Calculated properties

Formula & Symmetry & Case & observed & Functional & Remark & Result \\
\hline
hexagonal SrHOCl & P6$_3$mc & (11-20)-plane biaxial strain: +2.25%, cell clamped out of plane & - & MS-PBEl & - & theoretical direct band gap 5.559 eV \\
monoclinic PbTiGeO$_5$ & C2/c & - & - & HSE06 & - & theoretical direct band gap 3.201 eV \\
rhombohedral KNaBeGeBr$_6$ & R3 & at the lattice parameters of KNaBeGeCl$_6$ & - & revM06 & - & theoretical direct band gap 6.208 eV \\
In3Al2BP6 & P3m1 & at 6 GPa & - & r²SCAN0 & - & theoretical direct band gap 1.465 eV \\
monoclinic ordered Mg$_{0.5}$Zn$_{0.5}$SiP$_2$O$_8$ & C2/m & - & - & PBEsol & - & theoretical direct band gap 4.432 eV \\
tetragonal ordered CaHf$_{0.5}$Ti$_{0.5}$O$_3$ & I4/m & uniaxial strain ∥ [100]: +2.4% & - & vdW-DF2 & - & theoretical direct band gap 2.704 eV \\
MgCdSeTe & R3m & +2% biaxial strain in the (10-10) plane, other dimensions held & - & PBEsol & - & theoretical direct band gap 0.797 eV \\
rhombohedral CdIn$_2$SiO$_6$ & R3 & uniaxially strained by +4.5% along [0001], zero transverse strain & - & evGW0@r²SCAN & - & theoretical direct band gap 2.614 eV \\
orthorhombic SiS2 & Ibam & -3% biaxial strain in the (010) plane & - & HSE06+D3 & - & theoretical direct band gap 4.492 eV; optical transition energy (median) 8.868 eV; total energy per atom referenced to zero strain 10.45 meV atom⁻¹; half-trace of the in-plane stress tensor (compression negative) -2.121 GPa \\
tetragonal HgCr$_2$O$_4$ & I4$_1$/amd & (100) plane strained biaxially by -2% & HgCr2O4 (Fd-3m): ordered moment 1.74 μB (for Cr, assuming a single magnetic phase, at a low temperature, by neutron diffraction, on a polycrystal) & HSE06 & - & theoretical direct band gap 3.197 eV; largest local spin magnetic moment μ$_{spin}$ 2.464 μB; total energy per atom referenced to zero strain 7.932 meV atom⁻¹; half-trace of the in-plane stress tensor (compression negative) -5.455 GPa \\
monoclinic In$_2$PbCl$_2$Br$_2$ & C2/m & (001) plane strained biaxially by +1.2% & - & LDA & - & theoretical direct band gap 1.661 eV \\
BaGe4O9 & P321 & - & - & PBEsol & - & theoretical direct band gap 3.301 eV \\
orthorhombic NaCaClBr$_2$ & Cmcm & - & - & TASK & - & theoretical direct band gap 6.511 eV \\
monoclinic ordered In$_{0.25}$Ga$_{0.75}$Te$_{0.5}$Se$_{0.5}$ & Cm & - & - & M06 & doubtful: the result may owe much to the strain of another method's geometry & theoretical direct band gap 1.483 eV \\
monoclinic Cd$_3$BiCl$_3$ & Pm & - & - & vdW-DF3-opt2 & doubtful: the cells may differ in a second way, such as a distortion that only some of them made, so their differences needn't come from the stated change & theoretical direct band gap 0.413 eV \\
CsIrS2 & P63/mmc & - & - & WC & - & theoretical direct band gap 1.224 eV \\